Simulation summary

compound; symmetry; case; expt.; theory; remark; result
PbGa2Te2Se2; Cccm, orthorhombic; -; -; HSE06; -; computed smallest direct band-gap energy Eg,dir 1.98 eV
BaLa2Sc2O7; P42/mnm; -; -; r2SCAN; -; computed Eg 4.24 eV
CuHgInTe3; C222_1, orthorhombic; -; -; HSE06; -; volume per atom 32.1 Å³/atom
Mg3Al2Se6; R3, rhombohedral; -; -; HSE06; -; highest principal lattice thermal conductivity at 300 K from the Peierls–Boltzmann equation with the HSE06 hybrid functional 4.55 W m⁻¹ K⁻¹
IrBi3; Im-3, cubic; -; -; r2SCAN, with independent particles; -; "extinction coefficient k of the film at 193 nm 2.09; Re(ñ) of the film at 193 nm 1.11; thickness for OD 3 at 193 nm 54 nm"
Ga2GeSe(110) surface; I-42d, tetragonal; -; -; r2SCAN; -; valence band maximum below the vacuum level 5.06 eV
HfH2S; P-3m1; temperature: 600, bands: hse06, carriers: electrons, doping: 19; -; perturbation theory (r2SCAN); -; electronic dielectric constant supplied to AMSET 9.6
AgMgF3; Pnma, orthorhombic; -; -; r2SCAN+rVV10; -; E_form -2.80 eV/atom
Li2RuO3; C2/m, monoclinic; -; -; r2SCAN; the magnetic order is undecided; net magnetic moment μ 0.33 μB/atom
Ca5Al2Bi6; Pbam, orthorhombic; -; -; r2SCAN+rVV10; -; volume per atom 30.5 Å³/atom
BeCdSi2As4; I-4, tetragonal; -; -; r2SCAN; -; incompressibility 75 GPa
CdAl4Sb4S; I-4, tetragonal; -; -; r2SCAN+rVV10; -; E_form -0.30 eV/atom
Li4Ca3; I4/mmm, tetragonal; -; -; vdW-DF-cx; -; "mass density 1.19 g/cm³; decomposition energy (negative if stable) 10 meV/atom; electronic density of states at the Fermi level N(EF) 0.88 per eV per atom"
KReO4; I41/a; -; -; HSE06; -; static dielectric constant ε0 5.5
MgZrO3; R-3, rhombohedral; temperature: 300; -; r2SCAN; -; "lattice thermal conductivity along the most conductive direction at 300 K (r2SCAN) 9.26 W m⁻¹ K⁻¹; directionally averaged lattice thermal conductivity κl at 300 K for a monoisotopic composition (Peierls–Boltzmann equation, r2SCAN) 9.07 W m⁻¹ K⁻¹; 4ph scattering rate Γ_4ph normalised by the total rate for heat-carrying modes at 300 K (BTE with r2SCAN force constants) 4.5 %; Λ50 at 300 K (phonon BTE, r2SCAN) 60.9 nm; lattice thermal conductivity along the a axis at 300 K from the Boltzmann transport equation with r2SCAN 8.77 W m⁻¹ K⁻¹; component of the lattice thermal conductivity tensor along b at 300 K (DFT-r2SCAN, BTE) 8.77 W m⁻¹ K⁻¹"
ScNi4P3(001) surface; Pnma, orthorhombic; -; -; r2SCAN; -; work function Φ 4.73 eV
Hf2Zn; I4/mmm, tetragonal; -; -; isotropic Eliashberg theory in r2SCAN; -; superconducting Tc within the isotropic approximation to Eliashberg theory 0.6 K
Ti5ON4(105) surface; Immm, orthorhombic; -; -; r2SCAN; -; surface energy 1.38 J m⁻²
LaFeSi; P4/nmm, tetragonal; gap: HSE06, wavelength: 365, period: 100, width: 30, height: 150; -; r2SCAN, with independent particles; -; "Re(ñ) of the film at 365 nm 3.01; extinction coefficient k of the film at 365 nm 2.34"
Sc5Si4; P41212; -; -; r2SCAN; -; volume per atom 18.9 Å³/atom
chalcopyrite AgAlSe2; I-42d, tetragonal; -; -; HSEsol; -; net magnetic moment μ 0.00 μB/atom
ZnAlPSe; R3m; -; -; r2SCAN's bands fitted to HSE06's (with spin-orbit coupling); -; electronic band gap used (HSE06 hybrid functional, spin-orbit effects included) 2.81 eV
La3Mg4Si4; Immm, orthorhombic; -; -; r2SCAN; -; "energy width of the hyperbolic regime 0.00 eV; chroma C* 5; L* 75; CIE a* 1; CIELAB b* -5; lowest of the three principal plasma energies 2.17 eV"
Ge2Te3; P-31m; -; -; r2SCAN+rVV10; without scattering by electrons; "lattice thermal conductivity along the a axis at 300 K from the Boltzmann transport equation with r2SCAN 2.39 W m⁻¹ K⁻¹; component of the lattice thermal conductivity tensor along b at 300 K (DFT-r2SCAN, BTE) 2.39 W m⁻¹ K⁻¹; c-axis lattice thermal conductivity at 300 K from the Boltzmann transport equation with r2SCAN 0.95 W m⁻¹ K⁻¹; r2SCAN Boltzmann-transport lattice thermal conductivity κl along the best-conducting direction at 300 K 2.39 W m⁻¹ K⁻¹"
Hg3CdTe4; P-43m, cubic; -; -; HSEsol; -; E_form -0.33 eV/atom
HgP2; P6_3/mmc, hexagonal; -; -; optB86b-vdW; -; volume per atom 22.7 Å³/atom
ZrGeSi; P-6m2, hexagonal; -; -; r2SCAN; -; "spin polarization P of the electric current (P < 0 for minority spin) 0.00 %; smallest principal plasma frequency 6.82 eV; ωp (maximum over directions) 6.99 eV; product of bulk resistivity and electron mean free path 8.4 10⁻¹⁶ Ω m²; resistivity–mean free path product along the most favorable axis 8.3 10⁻¹⁶ Ω m²; resistivity scaling figure of merit ρ0 × λ (worst axis) 8.7 10⁻¹⁶ Ω m²"
Cu2In2Se3S; C2, monoclinic; -; CuInSe1.5S0.5 (alloy, I-42d): band gap 1.1 eV (film, 295 K, optical transmission); r2SCANh; -; "computed smallest direct band-gap energy Eg,dir 0.81 eV; mass density 5.50 g/cm³; decomposition energy (negative if stable) 2 meV/atom"
zinc-blende BeS; -; -; formation enthalpy -56.1 kcal/mol (sphalerite, powder); r2SCAN; -; E_form -1.22 eV/atom
CaAg3Ga2(021) surface; Cmmm, orthorhombic; -; -; r2SCAN; -; surface energy 0.99 J m⁻²
Nb2O5; C2, monoclinic; -; Nb2O5 (amorphous): thermal conductivity 1 W/(m K) (film, 298 K, before heating, picosecond thermoreflectance); HSE06; -; "lattice thermal conductivity κa at 300 K (Boltzmann transport, HSE06 hybrid functional) 3.38 W m⁻¹ K⁻¹; lattice thermal conductivity κb at 300 K from HSE06 BTE calculations 4.22 W m⁻¹ K⁻¹; c-axis lattice thermal conductivity at 300 K from the Boltzmann transport equation with HSE06 1.81 W m⁻¹ K⁻¹; κ-weighted median phonon MFP (HSE06, BTE, 300 K) 8.4 nm; average lattice thermal conductivity without isotope scattering at 300 K from the Boltzmann transport equation using HSE06 3.41 W m⁻¹ K⁻¹; four-phonon scattering fraction for heat-carrying phonons at 300 K (BTE, HSE06) 24.1 %"
Gd5Y3O12; I2_12_12_1, orthorhombic; -; -; derived from displacements and Berry phases for the dielectric response (r2SCAN); -; mean infrared-active phonon frequency 295 cm-1